C10H18MnN2O8 (P2_1/c, #14)
functional: r2SCAN+rVV10
electron mass (along c): 2.9 m_e
electron mass (along b): 21 m_e
electron mass (normal to the bc plane): 43 m_e

In5Cl9 (R-3c)
functional: r2SCAN+rVV10
electron mass (in the ab plane): 0.65 m_e
electron mass (along c): 0.52 m_e

RbCaZnCl5 (C2/c)
functional: r2SCAN+rVV10
electron mass (along b): 0.46 m_e
electron mass (at 13° from [101]): 0.48 m_e
electron mass (at 8° from [10−1]): 0.57 m_e

KTiSn2Cl8 (P2/m, #10)
functional: r2SCAN+U+rVV10
electron mass (at 5° from [10−1]): 1.5 m_e
electron mass (at 3° from [101]): 3.3 m_e
electron mass (along b): 3.5 m_e

AgGa(SeO3)2 (Pnma)
functional: DFT (r2SCAN)
electron mass (along b): 0.47 m_e
electron mass (along c): 0.97 m_e
electron mass (along a): 1.2 m_e

GeIrSe (P2_1, #4)
functional: DFT (r2SCAN)
electron mass (at 2° from c): 0.94 m_e
electron mass (at 2° from the normal to the bc plane): 2.0 m_e
electron mass (along b): 4.3 m_e

SnO2 (Pbcn, #60)
functional: DFT (r2SCAN)
electron mass (along c): 0.21 m_e
electron mass (along b): 0.22 m_e
electron mass (along a): 0.24 m_e
experimental value: SnO2 (P42/mnm): electron mass 0.299 m_e (in the basal plane, submillimetre cyclotron resonance); SnO2 (rutile, P42/mnm): electron mass 0.234 m_e (single crystal, along c, polaron mass, parallel to c, cyclotron resonance)

LaAgOS (Pcca)
functional: DFT (r2SCAN)
electron mass (along a): 1.4 m_e
electron mass (along b): 1.5 m_e
electron mass (along c): 3.8 m_e

Tb6RhBr10 (P-1, #2)
functional: r2SCAN+rVV10
electron mass (at 11° from [01−1]): 4.0 m_e
electron mass (at 18° from [1−1−1]): 6.3 m_e
electron mass (at 12° from [111]): 12 m_e

TmSI (Pmmn, #59)
functional: r2SCAN+rVV10
electron mass (along a): 0.42 m_e
electron mass (along b): 1.2 m_e
electron mass (along c): 1.9 m_e

suredaite (PbSnS3)
functional: r2SCAN+rVV10
electron mass (along b): 0.35 m_e
electron mass (along c): 0.46 m_e
electron mass (along a): 5.4 m_e

Tl2HfCl4F2 (C2/m, #12)
functional: r2SCAN+rVV10
electron mass (along b): 0.80 m_e
electron mass (at 16° from a): 2.1 m_e
electron mass (at 16° from the normal to the ab plane): 3.3 m_e

BaAg2GeF8 (P2/m, #10)
functional: DFT (r2SCAN)
electron mass (at 5° from the normal to the ab plane): 0.51 m_e
electron mass (along b): 0.52 m_e
electron mass (at 5° from a): 0.62 m_e

YPoI (Pmmn, #59)
functional: r2SCAN+rVV10
electron mass (along b): 0.42 m_e
electron mass (along a): 0.68 m_e
electron mass (along c): 1.2 m_e

SrLaCuSe2S (Cmcm, #63)
functional: r2SCAN+rVV10
electron mass (along a): 0.42 m_e
electron mass (along b): 0.84 m_e
electron mass (along c): 1.1 m_e

Bi4(P2Se6)3 (P-1, #2)
functional: r2SCAN+rVV10
electron mass (at 7° from b): 0.69 m_e
electron mass (at 7° from the normal to the bc plane): 1.0 m_e
electron mass (normal to the ab plane): 2.5 m_e

YTaO4 (Cmc2_1, #36)
functional: DFT (r2SCAN)
electron mass (along a): 0.65 m_e
electron mass (along c): 5.7 m_e
electron mass (along b): 9.4 m_e

KPd2(PO4)3 (R-3)
functional: DFT (r2SCAN)
electron mass (in the ab plane): 3.8 m_e
electron mass (along c): 3.9 m_e

Na3Fe5O9 (C2/c, #15)
functional: r2SCAN+U
electron mass (along c): 13 m_e

BiCrPaO6 (P-31c, #163)
functional: DFT (r2SCAN)
electron mass (in the ab plane): 12 m_e
electron mass (along c): 7.3 m_e

Ba2Mn(HPO4)2(H2PO4)2 (P2_1/c, #14)
functional: r2SCAN+U
electron mass (at 11° from [10−1]): 0.46 m_e
electron mass (along b): 0.48 m_e
electron mass (at 31° from [101]): 0.51 m_e

Rb2Ga2Se3 (C2/m)
functional: r2SCAN+rVV10
electron mass (at 22° from [10−1]): 0.27 m_e
electron mass (along b): 0.29 m_e
electron mass (at 5° from [101]): 0.35 m_e

Li4ZrF8 (Pnma, #62)
functional: DFT (r2SCAN)
electron mass (along a): 4.6 m_e
electron mass (along c): 7.4 m_e
electron mass (along b): 19 m_e

NaTl3Be2F8 (P-3m1, #164)
functional: DFT (r2SCAN)
electron mass (in the ab plane): 0.52 m_e
electron mass (along c): 0.51 m_e

K2Zr(C2O4)3·2H2O (C2/c)
functional: r2SCAN+rVV10
electron mass (along c): 1.7 m_e

K3NaP2O6F2 (P-3m1, #164)
functional: DFT (r2SCAN)
electron mass (in the ab plane): 0.57 m_e
electron mass (along c): 0.47 m_e

C12H10Co2O11S2 (C2/c, #15)
functional: r2SCAN+rVV10
electron mass (at 5° from a): 2.5 m_e
electron mass (along b): 8.6 m_e
electron mass (at 5° from the normal to the ab plane): 49 m_e

Na3Cd2RuO6 (C2/m, #12)
functional: DFT (r2SCAN)
electron mass (along b): 1.2 m_e
electron mass (along a): 3.5 m_e

KNa2AsBr6 (R3, #146)
functional: r2SCAN+rVV10
electron mass (in the ab plane): 6.3 m_e
electron mass (along c): 3.6 m_e

RbCo2ScCl8 (C2/m)
functional: r2SCAN+U+rVV10
electron mass (along b): 12 m_e
electron mass (at 4° from a): 25 m_e

Nd2TiO5 (Pnma, #62)
functional: DFT (r2SCAN)
electron mass (along b): 1.7 m_e
electron mass (along c): 2.0 m_e

Cs3Cr2I9 (P6_3/mmc, #194)
functional: r2SCAN+U+rVV10
electron mass (in the ab plane): 2.3 m_e
electron mass (along c): 1.7 m_e